Calculations on strontium titanium oxide (space group R3m) with rigid-ion Morse (force field) (remark: doubtful) yield a cell volume per atom of 12.1 Å³ per atom. As measured, SrTiO3 (Pm-3m) has a volume of 11.91 Å³/atom (diffraction).
With PET-MAD-S 1.6 (machine-learned potential), we obtain for W3MoO12 (space group Amm2) (+2.4% uniaxial strain along [010]) a cell volume per atom of 14.1 Å³ per atom.
Calculations on NaTiSSe (space group Pmm2) (biaxially strained by +3% in the (001) plane) with LDA yield a cell volume per atom of 25.3 Å³ per atom.
With PBEsol, we obtain for Zr<sub>4</sub>Al<sub>3</sub> (space group P6/mmm) a cell volume per atom of 19.3 Å³ per atom.
Calculations on elemental tin (space group R-3m) with PET-MAD-S 1.6 (machine-learned potential) (remark: doubtful: it relaxed to a cell whose proportions differ from the given one's by over 8%) yield a cell volume per atom of 28.6 Å³ per atom. As measured, Sn (I41/amd) has a volume of 27.05 Å³/atom (diffraction).
Calculations on AgSe (space group F-43m) with MS2 yield a cell volume per atom of 25.3 Å³ per atom.
With rigid-ion Morse (force field), we obtain for Ca<sub>2</sub>TiSiO<sub>6</sub> (space group P4/mmm) (uniaxial [001] strain of -2.25%) a cell volume per atom of 10.4 Å³ per atom. Experimentally, unstrained Ca2TiSiO6 (Fm-3m) has a volume of 10.17 Å³/atom (diffraction).
Calculations on BCT-zinc(II) oxide with PET-MAD-S 1.6+D3(BJ) (machine-learned potential) yield a cell volume per atom of 12.2 Å³ per atom. As measured, ZnO (P63mc) has a volume of 11.90 Å³/atom (293 K, diffraction).